Mg₅S₂SeTe₂ [C2/m, monoclinic] was studied in MACE-MPA-0 (machine-learned potential), where its E_form equals -1.10 eV/atom.

Within LDA, Mn2ZnAu3 [Cmmm] is found to have an electronic density of states near the Fermi level (within about 0.4 eV) of 0.560 states/eV per atom and a maximum spin magnetic moment on a single atom of 3.831 μB.

Re₄FeAl₅ [P4/mmm, tetragonal] was studied in r2SCAN, where its electronic density of states near the Fermi level (within about 0.2 eV) equals 0.995 states/eV per atom.

Within r2SCAN, HfTiGe2O8 [I-4] (-1.6% biaxial strain in the (001) plane) is found to have a median photon energy of the optical transitions of 8.227 eV, a strain energy of 8.692 meV atom⁻¹ and a mean in-plane stress σ_∥ (positive = tensile) of -8.615 GPa.

Ta₃TiC₂Si₂ [P3m1, trigonal] was studied in HSEsol, where its electronic density of states near the Fermi level (within about 0.2 eV) equals 0.310 states/eV per atom.

ZrPtS4 [P-1] was studied in MACE-MPA-0+D3(BJ) (machine-learned potential), where its K_0 equals 40 GPa.

Within LDA (VWN), Lu₃PdNi₂ [P4/mmm, tetragonal] is found to have an electronic density of states near the Fermi level (within about 0.2 eV) of 0.583 states/eV per atom.

Ti₂PdNiSi₄ [Pm, monoclinic] was studied in PET-OMat-S (machine-learned potential) (remark: without LO-TO splitting), where its highest phonon wavenumber at q = 0 (without LO–TO splitting) equals 394 1/cm.

Within r2SCANh, Ca₄MgCdP₂As₂ [Cm, monoclinic] (-0.5% equibiaxial strain in (001)) is found to have a calculated direct band gap of 2.273 eV.

Within PBEsol, CoNiPt2 [P-6m2] is found to have a spin polarization near E_F of -68.98 %, a Voigt–Reuss–Hill shear modulus of 94.35 GPa, an E_VRH of 251.8 GPa, an elastic constant C11 of 406.5 GPa, an elastic constant C12 of 183.8 GPa and an elastic constant C13 of 174.5 GPa.

Within LDA, CsMnRuO6 [P-31m] (remark: doubtful) is found to have a net spin moment of 0.18 Bohr magnetons per atom.

TaAsS [P4/nmm, tetragonal] was studied in MACE-MPA-0 (machine-learned potential), where its lowest ω_opt(Γ) (< 0 if imaginary) equals 57.11 1/cm.

Ba3Ca3CdAu4 [Cm] was studied in PET-MAD-S 1.6 (machine-learned potential), where its K_0 equals 34 GPa.

LaFeCN [P4/nmm, tetragonal] (10 GPa) was studied in MS2, where its electronic density of states near the Fermi level (within about 0.2 eV) equals 0.376 states/eV per atom.

Within r2SCAN, rhombohedral lanthanum iron oxide [R3̄c, rhombohedral] (uniaxial strain ε = +2% along [112̄0]) is found to have a volume of 12.3 Å^3/atom. In the lab, unstrained LaFeO3 (Pnma) shows a volume of 12.14 Å³/atom (275 K, diffraction).

SrLi2InGe [I4mm] was studied in PET-OMAD-S (machine-learned potential), where its volume equals 23.5 Å^3/atom.

Within LDA, Ta2Ir2Al [P4/mbm] is found to have an electronic density of states near the Fermi level (within about 0.2 eV) of 0.507 states/eV per atom.

Within HSE06, ordered PbS₀.₂Te₀.₈ [R3̄m, rhombohedral] (+1.5% equibiaxial strain in (112̄0)) is found to have a calculated direct band gap of 1.103 eV.

Ta₂ZnBr₆ [C2/m, monoclinic] was studied in vdW-DF-cx, where its electronic density of states near the Fermi level (within about 0.2 eV) equals 0.258 states/eV per atom.

Within MACE-MPA-0+D3(BJ) (machine-learned potential), KSeO₄ [P1̄, triclinic] is found to have a volume of 17.2 Å^3/atom.

InB6N4As3 [Imm2] (-0.8% biaxial strain in the (010) plane) was studied in r2SCAN, where its calculated VBM–CBM gap equals 0.00 eV.

Within r2SCAN, InGa₃AsSb₃ [Amm2, orthorhombic] (in the InAl₃AsSb₃ lattice) (remark: doubtful) is found to have an extinction coefficient κ (λ = 589 nm) of 1.489.

Within HSE06+BSE, SiCl₃ [R3̄, rhombohedral] (-0.8% equibiaxial strain in (0001)) is found to have an optical gap (lowest bright exciton) of 4.542 eV and a n_BSE(589 nm) of 1.741.

CrCoPt₆ [P4mm, tetragonal] (+1% equibiaxial strain in (001)) was studied in HSE06, where its net spin moment equals 0.00 Bohr magnetons per atom.

Within PBEsol, antiperovskite FeCo₃N (uniaxial strain ε = +2.4% along [110]) is found to have a strain energy of 4.878 meV atom⁻¹ and a uniaxial stress σ (positive in tension) of 6.378 GPa.

Fe2ZnAl [I4/mmm] (spins alternating (110) planes) was studied in BEEF-vdW, where its volume equals 12.8 Å^3/atom.

BaLaMn₂S₅ [P4/mmm, tetragonal] (4 GPa) was studied in PBEsol+SOC, where its net spin moment equals 0.79 Bohr magnetons per atom.

Within r2SCAN, cobalt(III) oxyfluoride (CoOF) [P4₁2₁2, tetragonal] (AFM ↑↓↑↓) is found to have an electronic density of states near the Fermi level (within about 0.4 eV) of 0.341 states/eV per atom, a maximum spin magnetic moment on a single atom of 1.973 μB and a relative energy vs. the run started with all spins parallel of -55.15 meV per Co atom.

Within MVS, orthoenstatite-type magnesium metagermanate (-2.25% equibiaxial strain in (001)) is found to have a conduction-band effective mass of 0.40 m₀.

Within SOGGA11, GeSnC [Ima2, orthorhombic] is found to have an electronic density of states near the Fermi level (within about 0.2 eV) of 0.372 states/eV per atom.

Ti₂Pd₃Au₄ [C2/m, monoclinic] was studied in HSE06, where its volume equals 15.9 Å^3/atom.

FeIrMnGa [F4̄3m, cubic] was studied in HSE12s, where its calculated VBM–CBM gap equals 0.00 eV.